{"formula": "cubic Co3Fe", "sg": "#221", "xc": "revPBE", "volume [A^3/atom]": 11}
{"formula": "tetragonal Sr2HfSnO6", "sg": "#123", "xc": "GGA-PBE", "volume [A^3/atom]": 14}
{"formula": "SnPb2SiO8", "sg": "Cmm2", "xc": "SevenNet-0+D3(BJ) (machine-learned potential)", "volume [A^3/atom]": 12}
{"formula": "ZnAl", "sg": "R-3m", "case": "+1% biaxial strain in the (0001) plane", "xc": "PBE+D3", "volume [A^3/atom]": 15}
{"formula": "trigonal Pb2TiNbSe6", "sg": "#164", "xc": "DFT-LDA", "volume [A^3/atom]": 23}
{"formula": "monoclinic SiGe", "sg": "#8", "xc": "PET-OMat-S (machine-learned potential)", "volume [A^3/atom]": 22}
{"formula": "trigonal Sn2V4C3Ge3", "sg": "#156", "xc": "rev-vdW-DF2", "volume [A^3/atom]": 17}
{"formula": "monoclinic KH2PO3S", "sg": "#8", "xc": "GGA-PBEsol", "volume [A^3/atom]": 14, "measured": "volume = 14.40 Å³/atom (293 K, diffraction)"}
{"formula": "trigonal LaIn2N3", "sg": "#164", "case": "P-3m1 order with 33% unlike pairs", "xc": "r2SCAN+SOC", "volume [A^3/atom]": 14}
{"formula": "HfAl", "sg": "P-6m2", "case": "+1% uniaxial strain along [1-100]", "xc": "GGA-PBE", "volume [A^3/atom]": 20}
{"formula": "monoclinic CsNi2As6O18", "sg": "#8", "xc": "PBE+U", "volume [A^3/atom]": 17}
{"formula": "tetragonal La2NiLiSb4", "sg": "#115", "case": "+1% biaxial strain in the (100) plane", "xc": "MACE-MPA-0 (machine-learned potential)", "volume [A^3/atom]": 26}
{"formula": "monoclinic MnFeGa2F10", "sg": "#12", "case": "+3% biaxial strain in the (001) plane", "xc": "MACE-MPA-0 (machine-learned potential)", "volume [A^3/atom]": 14}
{"formula": "trigonal MgCd2ZnS4", "sg": "#156", "xc": "r2SCAN meta-GGA", "volume [A^3/atom]": 23}
{"formula": "tetragonal AgAl3", "sg": "#123", "case": "-3% biaxial strain in the (001) plane", "xc": "PET-OMAD-S (machine-learned potential)", "volume [A^3/atom]": 16}
{"formula": "KLaZr2O6", "sg": "P4/mmm", "xc": "PET-OMAD-S (machine-learned potential)", "volume [A^3/atom]": 14}